formula & space group & case & method & remark & result & observed \\
\hline
layered hexagonal MoMgN₂ & - & (101̄0)-plane biaxial strain: +1.5% & DFT (PBEsol) & - & lowest optical phonon at the zone centre (negative if imaginary) 112.7 cm⁻¹; mean electronic relative permittivity 11.57; long-wavelength refractive index (mean over directions) 3.401 & - \\
PbSnMg₂S₂Se₂ & Cm & - & HISS & - & mean electron effective mass 0.30 electron masses & - \\
SnS & P6₃mc & - & r2SCAN+rVV10 & - & volume 26 Å³ per atom & SnS (Pnma): volume 24.19 Å³/atom (diffraction) \\
Mg₃Ba₂Ge & R3̄m & - & DFT (PBEsol) & - & density of states within about 0.2 eV of the Fermi level 0.694 states/eV per atom; shear modulus (Hill average) 18.91 GPa; Young's modulus (Hill average) 46.99 GPa; elastic constant C11 56.57 GPa; elastic constant C12 20.46 GPa; elastic constant C13 16.71 GPa & - \\
InSc₂N₃ & P3̄m1 & (0001)-plane biaxial strain: -3.6% & r2SCAN meta-GGA & - & lattice constant a 3.123 Å; lattice constant c 7.980 Å; density 6.079 g/cm³; mean distance to the nearest neighbour 2.225 Å; shortest distance from Sc to its first shell of neighbours 2.209 Å; longest distance from Sc to its first shell of neighbours 2.234 Å & - \\
Sn₂ZnMgP₃Sb & P1 & - & r2SCAN0+SOC & - & volume 25 Å³ per atom & - \\
VZrAs & I4/mmm & - & HSE06 hybrid DFT & - & formation energy -1.1 eV per atom & - \\
chalcopyrite GaLiSe₂ & - & - & HSE06 hybrid DFT & - & elastic constant C13 33.86 GPa; elastic constant C33 56.99 GPa; elastic constant C44 29.75 GPa; Poisson's ratio (Hill average) 0.285; longitudinal speed of sound in a polycrystal 3.974 km/s; transverse speed of sound in a polycrystal 2.180 km/s & - \\
CdNaCsS₂ & I4̄m2 & - & LDA+U & - & hole mass (harmonic mean over directions) 0.595 m_e; shear modulus (Hill average) 15.59 GPa; Young's modulus (Hill average) 39.65 GPa; elastic constant C11 61.87 GPa; elastic constant C12 17.70 GPa & - \\
Fe₅Hf & F4̄3m & uniaxial strain ε = +1.2% along [110] & PET-OMat-S (machine-learned potential) & - & volume 13 Å³ per atom & - \\
SnSrLi₂Se₄ & I4̄2m & - & MACE-MPA-0 (machine-learned potential) & - & volume 26 Å³ per atom & - \\
HgAg₂Li₃At₆ & P31m & - & N12 & - & density of states within about 0.4 eV of the Fermi level 0.224 states/eV per atom & - \\
Cu₅S₄Te & R3m & - & DFT (PBEsol) & - & formation energy -0.2 eV per atom & - \\
Nb4VCrC2N4 & Cm & +3% biaxial strain in the (100) plane & r2SCAN meta-GGA & without LO-TO splitting & highest zone-center phonon frequency 609 cm⁻¹ & - \\
GaLuTe₃ & Cmc2₁ & constrained to the ScGaTe₃ lattice & r2SCAN+D3(BJ) & - & lowest optical phonon at the zone centre (negative if imaginary) 29.40 cm⁻¹ & - \\
ZrSc₂Al₂ & I4/mmm & - & r2SCAN meta-GGA & - & density of states within about 0.2 eV of the Fermi level 0.913 states/eV per atom; Drude plasma energy (mean over directions) 4.807 eV; Drude plasma energy (in the basal plane) 5.480 eV; Drude plasma energy (along c) 3.046 eV; resistivity times mean free path, ρλ (mean over directions) 10.16 10⁻¹⁶ Ω m²; resistivity times mean free path, ρλ (in the basal plane) 8.059 10⁻¹⁶ Ω m² & - \\
BiSrBaAsO₆ & R3 & - & SCAN & - & calculated band gap 2.1 eV & - \\
Rh₃IrTi₄Sb₄ & P4̄3m & - & DFT (PBEsol) & - & longitudinal speed of sound in a polycrystal 5.297 km/s; transverse speed of sound in a polycrystal 2.684 km/s; elastic Debye temperature 337.4 K & - \\
PtZr₂Ti & Ama2 & constrained to the TiNb₂Pt lattice & DFT (PBEsol) & - & resistivity at 300 K 48 μΩ cm & - \\
InSeS & P2₁/c & - & r2SCAN meta-GGA & - & lattice constant a 5.465 Å; lattice constant b 8.684 Å; lattice constant c 6.717 Å; density 4.708 g/cm³; mean distance to the nearest neighbour 2.457 Å; β of the conventional cell 91.83 ° & - \\
AlZnY₂ & P4/mmm & - & r2SCAN meta-GGA & - & volume 23 Å³ per atom & - \\
TlCd₂PN₄ & Pmn2₁ & - & r2SCAN+rVV10 & doubtful: it includes the strain energy of another functional's geometry & formation energy -0.1 eV per atom & - \\
Sn3C3Pb2 & R3m & - & PET-MAD-S 1.6 (machine-learned potential) & - & formation energy 0.8 eV per atom & - \\
GaVHf & P4/nmm & - & TM & - & density of states within about 0.4 eV of the Fermi level 0.835 states/eV per atom & - \\